CsCl-type MgTl | PET-OMAD-S (machine-learned potential) | average volume per atom: 23.5 Å³ per atom; vs experiment: volume = 23.88 Å³/atom (diffraction)